Calculated properties

Task: estimate the LAK result for hexagonal MgSc7 [P-6m2, hexagonal].
Answer: near-Fermi-level density of states (DOS, window half-width ≈ 0.2 eV) 1.740 states/eV per atom

Task: estimate the DFT-PBE result for monoclinic AgAlW2O8 [C2/c, monoclinic].
Answer: reciprocal of the direction-averaged inverse hole effective mass 1.848 m_0

Measurements on SiO2 (P42/mnm) at ambient pressure find an optical gap of 8.75 eV (single crystal, 290 K, optical absorption threshold).
Q: What does DFT-HSE06 give for stishovite (SiO2) [P4_2/mnm, tetragonal] (under an applied pressure of 9 GPa)?
A: The calculated smallest valence-to-conduction band gap at the same k-point is 7.962 eV.

Q: What does r²SCANh give for hexagonal ScInN2 [P-6m2, hexagonal] (uniaxial strain ε = +2.4% along [0001])?
A: The calculated Eg is 1.4 eV.